Ba6BiB3S12 in P21/c
functional: rVV10
a: 12.983 angstrom
b-axis length: 21.255 angstrom
lattice parameter c: 8.435 angstrom
interaxial angle β: 101.63 degrees

zinc-blende gallium arsenide, structure relaxed at the r²SCAN level
functional: HISS
calculated smallest valence-to-conduction band separation at the same k-point: 1.73 eV
measured: band gap = 1.4 eV (zincblende)

matlockite-type barium fluorochloride
functional: rev-vdW-DF2
longitudinal sound velocity: 4.02 km s⁻¹
shear sound velocity: 2.13 km s⁻¹
Θ<sub>D</sub>: 248 K

YbNaS<sub>2</sub> in R-3m
functional: B3LYP
a: 3.976 angstrom
lattice parameter c: 19.992 angstrom
measured: a = 3.901, c = 19.736 Å (293 K, diffraction)

pseudobrookite-type magnesium dititanate, structure relaxed at the r²SCAN level
functional: hybrid DFT (HSE06)
calculated smallest valence-to-conduction band separation at the same k-point: 4.54 eV
measured: band gap = 3.6 eV (298 K)

spinel cadmium chromite in Fd-3m
functional: r2SCAN+D3
remark: the highest polar mode's
ν<sub>TO</sub>(Γ): 605 cm^-1

rock-salt rubidium hydride in Fm-3m
functional: BEEF-vdW
ΔH<sub>f</sub>: -0.2 eV per atom
measured: formation enthalpy = -12 kcal/mol (rock-salt, 298 K)

V in Im-3m
functional: DFT (r2SCAN)
site-resolved spin magnetic moment of V: 0.00 μ_B